DFT results

optB86b-vdW predicts that ordered InP0.5As0.5 in P3m1 has a calculated VBM–CBM gap of 0.00 eV.
PET-MAD-S 1.6 (machine-learned potential) predicts that Al4GeHfO10 in Amm2 has an average volume per atom of 10.5 Å3/atom.
r2SCAN predicts that Ba4N2FI in R-3m (on the lattice of Ba4N2FBr) (remark: doubtful) has an ε(0) of 48.4.
PBEsol gives AlGeO3 in P-31m (at 2.5 GPa) a calculated lowest direct band-gap energy E_dir of 3.479 eV.
optB88-vdW predicts that MoPt2S6 in C2/m has a density of states N(E) averaged over approximately EF ± 0.2 eV of 0.316 states/eV per atom, a spin polarisation near the Fermi level of 62.99 % and a largest atomic spin magnetic moment of 1.331 Bohr magnetons.
GFN1-xTB (tight binding) gives Al4NP2As in Cm an average volume per atom of 19.0 Å3/atom.
SOGGA gives calcium nitride (Ca3N2) in P-3m1 (-2.4% biaxial strain in the (10-10) plane) an E_strain of 2.860 meV per atom and an average of the two in-plane principal stresses (tension taken as positive) of -1.016 GPa.
HSE06 predicts that Sc2CrAuC in P4/mmm (at 4 GPa) has an average volume per atom of 15.8 Å3/atom.
HSEsol predicts that ordered In0.5Al0.5Sb in R3m (+1.6% uniaxial strain along [11-20], other dimensions held) has a calculated lowest direct band-gap energy E_dir of 0.816 eV.
PBEsol gives CsKSe in R-3m a lowest Γ-point phonon frequency excluding acoustic modes (imaginary reported as negative) of 38.70 cm⁻¹, a mean high-frequency relative permittivity of 3.558, a mean long-wavelength refractive index of 1.886 and a refractive index difference ne − no of -0.019.
rev-vdW-DF2 predicts that HfSnS4 in P3m1 has a lowest Γ-point phonon frequency excluding acoustic modes (imaginary reported as negative) of 14.45 cm⁻¹.
PBEsol gives Ti2CoIr3 in R-3m a C33 of 451.2 GPa, a C44 of 103.1 GPa, a Poisson's ratio (Voigt–Reuss–Hill average) of 0.295, an aggregate compressional wave velocity VP of 5.566 km/s, a speed of sound (shear waves, polycrystal) of 3.001 km/s and an elastic-constant Debye temperature TD of 408.9 K.
PBEsol gives Zr4GaGeC2 in P-6m2 a density of states N(E) averaged over approximately EF ± 0.2 eV of 0.336 states/eV per atom, a Hill shear modulus of 95.69 GPa, a VRH Young's modulus of 235.7 GPa, a C11 of 275.2 GPa, a C12 of 82.47 GPa and a C13 of 87.57 GPa.
Measurements on Cs2ZrF6 (P-3m1) find a volume of 19.81 Å³/atom (diffraction). mBEEF gives Cs2ZrF6 in P-3m1 an average volume per atom of 20.4 Å3/atom.
HSE06 gives SrAg2GaSi in C2 an average volume per atom of 21.6 Å3/atom.
CHGNet 0.3.0 (machine-learned potential) predicts that Ta2Co3Cu in R-3m (+2.25% shear strain between [0001] and [1-100]) has a lowest Γ-point phonon frequency excluding acoustic modes (imaginary reported as negative) of -86.32 cm⁻¹.
r2SCAN predicts that RuCuBi2O6 in R3 (remark: not the ground state; doubtful; without LO-TO splitting) has a highest Γ-point phonon frequency of 585 cm⁻¹.
LDA gives NiIr3 in Pm-3m (remark: doubtful) a density of states N(E) averaged over approximately EF ± 0.2 eV of 1.626 states/eV per atom.
When unstrained AuZn (CsCl type, Pm-3m) is measured, the band gap is 0 eV (a metal, no gap). HSE06 gives AuZn in P-6m2 (on the lattice of AuAl) a calculated VBM–CBM gap of 0.00 eV.
HSE06+D3(BJ) gives InGaS2Se in Cmc21 (-1.5% uniaxial strain along [010]) a lowest Γ-point phonon frequency excluding acoustic modes (imaginary reported as negative) of 43.52 cm⁻¹.
PBEsol predicts that Ta3Ru in P4/mmm has an elastic-constant Debye temperature TD of 320.8 K.
PBEsol predicts that TiTa2Nb5 in I4/mmm has an average volume per atom of 17.4 Å3/atom.
PBEsol predicts that Ga7As6Sb in I-4m2 (remark: without LO-TO splitting) has a highest Γ-point phonon frequency of 272 cm⁻¹.
rVV10 gives TiZr2S3Se3 in P3m1 an E_form of -1.41 eV/atom.
LDA gives SiGeTe2I2 in P-1 (remark: doubtful: it includes the strain energy of another functional's geometry) an E_form of -0.25 eV/atom.
r2SCAN predicts that ScCoC2 in Amm2 has a bulk elastic modulus of 193 GPa.
PBEsol predicts that AlInWO6 in P312 has an average volume per atom of 10.5 Å3/atom.
r2SCAN gives 15R-zinc sulfide (+1.2% uniaxial strain along [11-20]) an average Poisson strain of -0.349 %.
r²SCAN+D3(BJ) gives TlHSe in P-1 a hole effective mass (harmonic mean over directions) of 1.920 m0.
mTASK gives TlGeI3 in R-3 a calculated VBM–CBM gap of 2.71 eV.
HSE06 gives LaPbO2Cl in I4mm an average volume per atom of 21.7 Å3/atom.
r2SCAN gives Li2BeSnSe4 in I-4 a hole effective mass (harmonic mean over directions) of 0.538 m0.